DFT results

DFT-PBE run on TiNbO4 [P-4m2], at a pressure of 2.5 GPa finished: magnetization M = 0.16 μB per atom
DFT-PBE run on B2 MgAg [Pm-3m] finished: mean atomic volume = 18.5 A^3/atom; vs experiment: volume = 18.16 Å³/atom (diffraction)
MACE-MPA-0 (machine-learned potential) run on rutile VO2 [P4_2/mnm], uniaxial strain ε = -3.6% along [001] finished: mean atomic volume = 10.3 A^3/atom; vs experiment: unstrained VO2 (P42/mnm): volume = 9.77 Å³/atom (diffraction)
PBE+rVV10L run on ordered Sc0.8Ga0.2N [R-3m] finished: electron effective mass m* = 0.30 m0
DFT-PBEsol run on GeSb2Te4, isolated sheet finished: calculated minimum direct band gap = 0.801 eV
DFT (LDA) run on AgBiO3 [R-3], +3.6% uniaxial strain along [0001] finished: density of states N(E) averaged over approximately E_F ± 0.2 eV = 0.634 states/eV per atom
PBE+D3(BJ) run on ordered Cd0.5Hg0.5Br2 [P-4m2], +2% isotropic strain within the (001) plane finished: mean atomic volume = 33.3 A^3/atom
PET-MAD-S 1.6+D3(BJ) (machine-learned potential) run on Bi2Sb2Se3Te3 [Pm], -1.5% isotropic strain within the (001) plane finished: E_strain = 2.630 meV per atom, average in-plane normal stress (+ tensile, − compressive) = -0.918 GPa
DFT-PBEsol run on HfTa3O8 [Pmmm] finished: calculated density = 9.881 g/cm³, mean nearest-neighbor separation = 2.021 Å, unit-cell edge length a = 2.974 Å, b-axis length = 6.895 Å, lattice constant c = 6.962 Å, Ta-site bond length averaged over the 6 nearest neighbours = 2.049 Å
PET-OMat-S (machine-learned potential) run on KLaCr2O6 [P4/mmm], at 2 GPa finished: mean atomic volume = 11.5 A^3/atom
DFT-PBE run on Au10CdSn [C2], +1.5% isotropic strain within the (001) plane finished: mean atomic volume = 19.0 A^3/atom
DFT (LDA) run on In3Al2GaSe6, isolated sheet, +2.25% uniaxial strain along the shortest lattice vector (remark: doubtful) finished: E_vac − E_VBM = 6.31 eV
DFT-PBE run on Cs2GeCl6 [Fm-3m] finished: softest optical mode frequency at q = 0 (negative if unstable) = 51.05 cm⁻¹
PET-OMat-S+D3(BJ) (machine-learned potential) run on wurtzite AlN [P63mc] finished: mean atomic volume = 10.4 A^3/atom; vs experiment: volume = 10.43 Å³/atom (diffraction)
DFT-PBE run on Ga8N5P3 [P3m1], +3% (0001) biaxial strain, out-of-plane dimension fixed finished: mean nearest-neighbor separation = 2.087 Å, shortest P–X distance (X in the first shell) = 2.280 Å, longest center-to-vertex distance in the P coordination polyhedron = 2.426 Å
DFT (LDA) run on VBC [P-6m2], +1.2% isotropic strain within the (11-20) plane finished: mean atomic volume = 7.4 A^3/atom
DFT-PBEsol run on Re2NiSn [Ama2] (remark: doubtful: it includes the strain energy of another functional's geometry) finished: E_f = 0.26 eV atom⁻¹
TPSS run on Ti2MoN3 [P-3m1], at a pressure of 4.5 GPa finished: density of states N(E) averaged over approximately E_F ± 0.2 eV = 0.484 states/eV per atom
DFT-PBEsol run on ZnS [P6_3mc], uniaxial strain ε = +1.5% along [0001] finished: electron effective mass m* = 0.17 m0; vs experiment: unstrained ZnS (phase not stated): electron mass = 0.28 m_e (at Γ)
B3LYP run on NbFeSb [F-43m], strained +4.5% in shear between [001] and [110] finished: calculated minimum direct band gap = 2.444 eV
r²SCAN+SOC run on LiBaP [P-62m] finished: mean atomic volume = 26.0 A^3/atom
LDA+SOC run on TiS2 [P-3m1] finished: density of states N(E) averaged over approximately E_F ± 0.2 eV = 0.207 states/eV per atom, ⟨v_F⟩ = 3.540 10⁵ m/s
DFT-PBEsol run on Li3VTe3S [R3m] finished: directionally averaged hole effective mass (harmonic mean) = 0.777 m0, isotropic shear modulus μ (Hill approximation) = 3.89 GPa, VRH-averaged elastic modulus E = 10.27 GPa, elastic tensor component C11 = 12.67 GPa, elastic tensor component C12 = 5.39 GPa
DFT-PBEsol run on CsMgF3 [Pm-3m] (remark: without LO-TO splitting) finished: highest-frequency Γ mode without LO–TO splitting = 310 cm⁻¹